Calculated properties

Calculations on Sr2HoNbO6 (I4/m) with HSE06 (remark: 4f levels left out) yield a computed minimum direct energy gap of 5.00 eV.
Calculations on spinel cobalt(II) chromite (Fd-3m) with r²SCAN+rVV10 yield a computed minimum direct energy gap of 1.66 eV. Experimentally, it has a band gap of 2.5 eV (single crystal, 10 K, optical conductivity onset from reflectivity).
With r²SCAN+rVV10, we obtain for ZrBrCl (C2/m) a computed minimum direct energy gap of 0.52 eV.
With HSE06, we obtain for Rb2NaBiBr6 (Fm-3m) a computed minimum direct energy gap of 4.11 eV.
Calculations on K4BaP2 (R-3m) with HSE06 yield a computed minimum direct energy gap of 1.51 eV.
With HSE06, we obtain for mercury(II) selenide (HgSe) (Pnma) a computed minimum direct energy gap of 1.97 eV. In the lab, HgSe (F-43m) shows a band gap of 0.0 eV (zero-gap material).
Calculations on Cs2ScGaF6 (Pm) with r²SCAN yield a computed minimum direct energy gap of 4.14 eV.
Calculations on Na2TiTeO6 (R3) with HSE06 yield a computed minimum direct energy gap of 4.54 eV.
With r²SCANh, we obtain for chalcopyrite-type zinc silicon diphosphide a computed minimum direct energy gap of 2.04 eV, a ρ_calc of 3.42 g/cc and a decomposition energy ΔE_d (compound minus competing phases) of -160 meV per atom. As measured, it has a smallest direct gap of 2.96 eV (300 K, electroreflectance) and a density of 3.39 g/cm³ (X-ray).
With HSE06, we obtain for potassium tin triiodide (KSnI3) (Pnma) a computed minimum direct energy gap of 1.49 eV and a computed band gap with SOC of 1.25 eV.
With HSE06, we obtain for SrLaO2I (Cmcm) a computed minimum direct energy gap of 4.59 eV.
With HSE06, we obtain for CsI (Fm-3m) a computed minimum direct energy gap of 4.86 eV and a ρ_calc of 3.61 g/cc. In the lab, CsI (Pm-3m) shows a band gap of 6.2 eV and a density of 4.52 g/cm³ (single crystal, 293 K).